First-principles data

* sodium tetrafluoroscandate (NaScF4) [P-6], under biaxial strain of +1% in the (11-20) plane: GGA-PBEsol volume 10.7 Å³/atom [experiment: unstrained NaScF4 (P31): volume = 12.50 Å³/atom (293 K, diffraction)]
* SnSi7C4Ge4 [P3m1]: GFN1-xTB (tight binding) volume 17.0 Å³/atom
* B2 AuMg [Pm-3m], uniaxial [001] strain of +2.4%: EAM (force field) volume 19.0 Å³/atom [experiment: unstrained AuMg (Pm-3m): volume = 17.31 Å³/atom (diffraction)]
* LiCrS2 [P-3m1]: SevenNet-0 (machine-learned potential) (remark: not the ground state) volume 16.0 Å³/atom [experiment: volume = 15.57 Å³/atom (diffraction)]
* TaTiSi2 [Cmmm]: DFT-LDA volume 14.6 Å³/atom
* Ta6NbC7 [R-3m], at 6 GPa: MACE-MPA-0 (machine-learned potential) volume 11.0 Å³/atom
* rutile WO2 [P42/mnm]: rev-vdW-DF2 volume 11.0 Å³/atom [experiment: WO2 (P21/c): volume = 11.09 Å³/atom (diffraction)]
* platinum diphosphide (PtP2) [C2/c]: GGA-PBE volume 17.1 Å³/atom [experiment: PtP2 (Pa-3): volume = 15.40 Å³/atom (diffraction)]
* MgCd7O8 [R3m]: PBEsol+D3 volume 15.4 Å³/atom
* HfSn2SiO8 [P2/m]: GGA-PBEsol volume 11.1 Å³/atom
* lead zirconium oxide (PbZrO3) [Pnma]: GGA-PBEsol volume 13.9 Å³/atom [experiment: PbZrO3 (Pbam): volume = 14.27 Å³/atom (100 K, diffraction)]
* MgCd2ZnS4 [P3m1]: PET-MAD-S 1.6 (machine-learned potential) volume 23.2 Å³/atom
* Ti2V3MoN6 [P3m1], under 5 GPa pressure: GFN1-xTB (tight binding) (remark: doubtful: it relaxed to a cell whose proportions differ from the given one's by over 8%) volume 8.1 Å³/atom
* TaVS5 [Pm]: GGA-PBEsol volume 20.0 Å³/atom
* ScAl3N4 [Pm-3m], under 12 GPa pressure: PW91 volume 8.9 Å³/atom
* BaSrZrPbO6 [Pmm2]: SevenNet-0 (machine-learned potential) volume 15.7 Å³/atom
* Bi2RuFeO6 [R3], +1.6% uniaxial strain along [0001]: GGA-PBE volume 13.0 Å³/atom
* Mn2Ir3Au3 [P-4m2]: MACE-MPA-0 (machine-learned potential) volume 15.6 Å³/atom
* Ti2VTa2C5 [R-3m], under biaxial strain of -1.5% in the (0001) plane: r²SCAN volume 10.1 Å³/atom
* CuAuO2 [R-3m]: GGA-PBE volume 14.6 Å³/atom
* L12 Pt3In [Pm-3m]: r²SCAN volume 16.2 Å³/atom [experiment: volume = 15.86 Å³/atom (diffraction)]
* Mg2SnGeO6 [R3]: rigid-ion Morse (force field) volume 10.4 Å³/atom
* RuNi [Pm-3m]: WC volume 12.0 Å³/atom
* MoRu3 [P63/mmc]: PET-OMat-S (machine-learned potential) volume 14.2 Å³/atom